At the r2SCAN meta-GGA level, NiLi5OF5 (P4/mmm, #123) shows a net magnetic moment μ of 0.00 μ_B/atom.

At the DFT (PBEsol) level, ilmenite-type MnGeO3 (R-3) (-1.2% uniaxial strain along [0001]) shows a net magnetic moment μ of 0.00 μ_B/atom.

At the DFT (PBEsol) level, MnCrB4 (Pmmm, #47) (remark: not the ground state) shows a net magnetic moment μ of 0.00 μ_B/atom.

At the DFT (PBEsol) level, Ni3Cu (I4/mmm) shows a net magnetic moment μ of 0.42 μ_B/atom.

At the vdW-DF level, CoFe2Mn2 (Cm, #8) (remark: doubtful) shows a net magnetic moment μ of 0.34 μ_B/atom.

According to DFT (PBEsol), CoCuIn2 (P4/mmm) (remark: not the ground state) has a net magnetic moment μ of 0.16 μ_B/atom.

According to DFT-LDA, NiFe2Si (F-43m, #216) (P = 15 GPa) has a net magnetic moment μ of 0.95 μ_B/atom. In the lab, NiFe2Si (inverse Heusler, Hg2CuTi type, F-43m) at ambient pressure shows a saturation moment per atom of 1.025 μB (SQUID magnetometry).

At the r2SCAN meta-GGA level, FeBaNaO3 (Cmce, #64) shows a net magnetic moment μ of 0.00 μ_B/atom.

At the DFT-LDA level, manganese selenide (Pmc21, #26) (-3% axial strain along [100] at fixed cross-section) shows a net magnetic moment μ of 0.00 μ_B/atom.

According to AM05, PtNi (R-3m, #166) (shear strain of +4.5% between the [0001] and [11-20] directions) has a net magnetic moment μ of 0.47 μ_B/atom. As measured, unstrained PtNi (disordered, Fm-3m) has a saturation moment per atom of 0.25 μB (disordered, vibrating sample magnetometer).

According to DFT (PBE), SrCaMn2O6 (Fm-3m) (on the lattice of SrCaTi2O6) has a net magnetic moment μ of 0.61 μ_B/atom.

At the LAK level, HfTi2BaO6 (P4/mmm, #123) shows a net magnetic moment μ of 0.09 μ_B/atom.

At the DFT (PBEsol) level, Ni5CoFe6 (P4/mmm, #123) (+3% biaxial strain parallel to (001)) shows a net magnetic moment μ of 1.69 μ_B/atom.

According to AM05+U, half-Heusler BiPtDy (+0.5% biaxial strain parallel to (001)) (remark: doubtful: the cells may be in different spin or electronic states, so their differences needn't come from the stated change) has a net magnetic moment μ of 1.67 μ_B/atom.

According to DFT (PBE), RuZrN2 (P4/mmm, #123) has a net magnetic moment μ of 0.13 μ_B/atom.

At the PBE+D3(BJ) level, PtVSe4 (C2/m, #12) (-2.4% biaxial strain parallel to (100)) shows a net magnetic moment μ of 0.19 μ_B/atom.

At the revTPSS level, LiMn3Fe2O8 (R3m) (at 6 GPa) shows a net magnetic moment μ of 0.86 μ_B/atom.

According to DFT (PBEsol), Ca2RuO4 (Cmce) has a net magnetic moment μ of 0.17 μ_B/atom.

At the WC level, lead iron tantalate (P4/mmm, #123) (in the Ba2FeTaO6 lattice) shows a net magnetic moment μ of 0.43 μ_B/atom.

At the DFT (PBE) level, Mn3GeC2 (P63/mmc, #194) shows a net magnetic moment μ of 0.00 μ_B/atom.

According to PBE+D3(BJ), VMoS2Se2 (P-6m2, #187) ((0001) in-plane biaxial strain of +1.5%, no out-of-plane cell relaxation) has a net magnetic moment μ of 0.12 μ_B/atom.

At the AM05 level, FeCo3 (Pm-3m, #221) shows a net magnetic moment μ of 1.73 μ_B/atom.

According to DFT (PBE), manganese (Im-3m, #229) (remark: not the ground state) has a net magnetic moment μ of 0.84 μ_B/atom.

At the DFT (PBEsol) level, CuCo (Pmm2, #25) ((001) in-plane biaxial strain of +1.5%, no out-of-plane cell relaxation) shows a net magnetic moment μ of 0.80 μ_B/atom.